First-principles data

Pd3 Pt5 (I4/mmm) was studied in EAM (force field), where its polycrystalline shear modulus in the Voigt-Reuss-Hill approximation equals 64.81 GPa, its Young's modulus E in the Hill approximation equals 180.4 GPa, its elastic stiffness constant C11 equals 375.9 GPa, its elastic stiffness constant C12 equals 210.1 GPa, its elastic stiffness constant C13 equals 249.5 GPa and its elastic stiffness constant C33 equals 335.7 GPa.

Within GGA-PBE, RhNiAl2 (P4/mmm) (-1.2% uniaxial strain along [001]) is found to have a lowest zone-center optical phonon frequency (negative if imaginary) of 147.6 1/cm.

Within MACE-MPA-0 (machine-learned potential), Ba3NP (Pm-3m) (on the lattice of Sr3NP) is found to have a polycrystalline shear modulus in the Voigt-Reuss-Hill approximation of 30.08 GPa, a Young's modulus E in the Hill approximation of 80.00 GPa, an elastic stiffness constant C11 of 152.0 GPa, an elastic stiffness constant C12 of 41.59 GPa, an elastic stiffness constant C44 of 19.54 GPa and a ν (Hill average) of 0.330.

Within PET-OMat-S (machine-learned potential), Pb5 S2 Se3 (R-3m) is found to have an elastic stiffness constant C44 of 37.91 GPa.

Ni1 Pd1 (R-3m) (ε_biax = -1% in the (0001) plane) was studied in WC, where its V/N equals 12.6 A^3/atom.

Within WC, Hf3 Nb1 O8 (Amm2) (-3% [010] uniaxial strain) is found to have a V/N of 10.7 A^3/atom.

Within PBE+D3(BJ), 1T-HfSe2 (P-3m1) is found to have a polycrystalline shear modulus in the Voigt-Reuss-Hill approximation of 27.47 GPa, a Young's modulus E in the Hill approximation of 66.13 GPa, an elastic stiffness constant C11 of 121.1 GPa, an elastic stiffness constant C12 of 23.39 GPa and an elastic stiffness constant C13 of 9.07 GPa.

Within GW (G0W0@LDA), wurtzite SiGe is found to have a calculated direct band gap of 0.851 eV.

Within DFT-LDA, Cs3 F4 Rb1 (Cmmm) (+0.75% [100] uniaxial strain) is found to have a calculated direct band gap of 4.883 eV.

Within WC, Cd1 O2 Zn1 (P3m1) (ε_biax = +1.5% in the (0001) plane) is found to have a calculated electronic band gap of 0.00 eV.

Within EAM (force field), Cu1 Fe1 (P-6m2) (remark: without LO-TO splitting) is found to have a highest phonon wavenumber at q = 0 (without LO–TO splitting) of 254 1/cm.

Within SevenNet-0 (machine-learned potential), Ba1 Se6 Sr1 Zr2 (P-6m2) is found to have an E_form of -1.55 eV per atom.

Within RPBE+D3, 8H-zinc sulfide (ε_biax = -1% in the (10-10) plane) is found to have an orientationally averaged effective hole mass (harmonic average) of 0.413 m_e. In the lab, unstrained ZnS (phase not stated) shows a hole mass of 0.57 m_e (average weighted mass).

cubic BaTiO3 (Pm-3m) (-0.75% biaxial strain in the (110) plane) was studied in PET-OMat-S (machine-learned potential), where its V/N equals 13.0 A^3/atom. Measurements on unstrained BaTiO3 (Pm-3m) find a volume of 12.89 Å³/atom (diffraction).

Within DFT-LDA, vacancy-ordered double perovskite cesium hexabromostannate is found to have a calculated electronic band gap of 0.69 eV.

Within GGA-PBEsol, MgGeP2 (Pna21) (remark: doubtful) is found to have an electron effective mass m* of 0.42 m_e.